Calculated properties

CaAl2Si2-type BaCd2As2 in P-3m1; GLLB-SC; calculated energy band gap 0.69 eV; vs experiment: band gap = 0.4 eV (CaAl2Si2-type trigonal, ceramic, four-probe electrical resistivity versus temperature)
PbSnSeS in P4/mmm; DFT (PBEsol); theoretical density 6.951 g/cc; avg. NN distance rNN 2.963 Å; lattice parameter along the a axis 4.191 Å; unit-cell parameter c 5.943 Å; avg. distance from S to its 6 NNs 2.966 Å
FeCoB2 in Amm2; PET-OMat-S (machine-learned potential); cell volume per atom 7.9 A^3/atom
Ba2TiSnO6 in P4/mmm; SevenNet-l3i5 (machine-learned potential); ΔEf -2.63 eV/atom
SrPbPI, sheet, two layers, parallel, Pb over I; r2SCAN+rVV10; calculated energy band gap 0.00 eV
layered hexagonal AlN in P63/mmc; DFT (PBE); cell volume per atom 9.9 A^3/atom; vs experiment: AlN (P63mc): volume = 10.43 Å³/atom (diffraction)
BiSbSe2Te, sheet; r2SCAN+D3(BJ); ionization potential (IP) 5.76 eV
MoN in P63/mmc; DFT-LDA; ΔEf -0.84 eV/atom; vs experiment: MoN (phase not stated): formation enthalpy = -70 kJ/mol
PbBi2Te4, sheet, two layers, parallel, Te over a deeper Te; rev-vdW-DF2; CBM depth below vacuum 4.61 eV
Pd2CoNiGe2Si2 in Pm, 2 + 2 superlattice; DFT (PBEsol); calculated energy band gap 0.00 eV
TiMoSi2 in P-6m2; DFT-LDA; D(E) averaged from about 0.4 eV below to about 0.4 eV above EF 0.595 states/eV per atom
Cd4AsPCl2 in Pm, 2 + 2 superlattice; DFT (PBEsol); D(E) averaged from about 0.4 eV below to about 0.4 eV above EF 0.121 states/eV per atom
L12 Ni3Fe in Pm-3m; revPBE; total magnetic moment per atom 1.21 μB per atom; vs experiment: saturation moment per atom = 1.183 μB (magnetic induction)
CaBrCl in P21212, 2 + 2 superlattice; r2SCAN meta-GGA; cell volume per atom 30.6 A^3/atom
Pb2HfZrO6 in P4mm, 1 + 1 superlattice; DFT (PBEsol); hole eff. mass (directional harmonic avg.) 0.566 m_0
MoSTe, sheet; HSE06@PBE; calculated energy band gap 1.65 eV